{"compound": "monoclinic HfO2", "system": "at p = 2 GPa", "experimental value": "HfO2 (P21/c) at ambient pressure: volume = 11.53 Å³/atom (diffraction)", "method": "PET-MAD-S 1.6 (machine-learned potential)", "volume [Å³/atom]": 11}
{"compound": "cubic Zr6PtZn", "space_group": "Pm-3", "method": "MACE-MPA-0 (machine-learned potential)", "remark": "without LO-TO splitting", "highest Γ-point phonon frequency [cm-1]": 162}
{"compound": "orthorhombic NbTiFe", "space_group": "Imma", "method": "PBEsol", "remark": "without LO-TO splitting", "highest Γ-point phonon frequency [cm-1]": 400}
{"compound": "ScGaWO6", "space_group": "P-31c", "method": "HSE06", "volume [Å³/atom]": 11}
{"compound": "tetragonal Hf3Ir2Cu", "space_group": "P4/mmm", "method": "SevenNet-l3i5 (machine-learned potential)", "remark": "doubtful: it relaxed to a cell whose proportions differ from the given one's by over 8%; without LO-TO splitting", "highest Γ-point phonon frequency [cm-1]": 138}
{"compound": "rhombohedral Cd2Mg3S2Te3", "space_group": "R3m", "system": "under biaxial strain of +2% in the (0001) plane, other dimensions fixed", "method": "HSE06", "calculated band gap [eV]": 1.5}
{"compound": "tetragonal K4TeSe", "space_group": "P4/mmm", "method": "vdW-DF-cx", "remark": "doubtful", "reciprocal of the direction-averaged inverse hole effective mass [m_0]": 2.362}
{"compound": "tetragonal SrPbBr2Cl2", "space_group": "P-4m2", "method": "MS1", "volume [Å³/atom]": 32}
{"compound": "orthorhombic HfNbW2C4", "space_group": "Pmm2", "method": "rev-vdW-DF2", "volume [Å³/atom]": 11}
{"compound": "trigonal TiTa2CN2", "space_group": "P3m1", "method": "PBEsol+SOC", "electronic DOS in a window of about ±0.2 eV centered on the Fermi energy [states/eV per atom]": 0.544, "largest atomic spin magnetic moment [μB]": 0.381, "largest orbital moment magnitude on any atom [μB]": 0.013}
{"compound": "Zn3CoN", "space_group": "P4/mmm", "system": "-2% uniaxial strain along [001]", "method": "SCAN+rVV10", "magnetic moment [Bohr magnetons per atom]": 0.2}
{"compound": "Ti4ZnPt", "space_group": "Cmmm", "method": "r2SCAN+SOC", "electronic DOS in a window of about ±0.4 eV centered on the Fermi energy [states/eV per atom]": 0.762, "ΔH_mix relative to Ti2Pt (I4/mmm) and Ti2Zn (I4/mmm) [meV atom⁻¹]": -0.792}
{"compound": "C49 HfSi2", "space_group": "Cmcm", "method": "r2SCAN", "lowest ω_opt(Γ) (< 0 if imaginary) [cm-1]": 111.5}
{"compound": "hexagonal MgS", "space_group": "P6_3mc", "method": "PET-OMat-S+D3(BJ) (machine-learned potential)", "κl,avg (300 K) [W/(m·K)]": 19.02, "phonon thermal conductivity κph in the plane normal to c at 300 K [W/(m·K)]": 20.36, "c-axis lattice thermal conductivity at 300 K [W/(m·K)]": 16.34, "directionally averaged lattice thermal conductivity at 300 K without isotope scattering [W/(m·K)]": 19.77}
{"compound": "rhombohedral AgNa2YCl6", "space_group": "R3", "system": "at the lattice parameters of KNa2YCl6", "method": "HSE06", "calculated minimum direct band gap [eV]": 5.275}
{"compound": "orthorhombic Mo3WN2", "space_group": "Pmm2", "system": "uniaxial strain ε = -1% along [001]", "method": "r2SCAN", "lowest ω_opt(Γ) (< 0 if imaginary) [cm-1]": 129.5}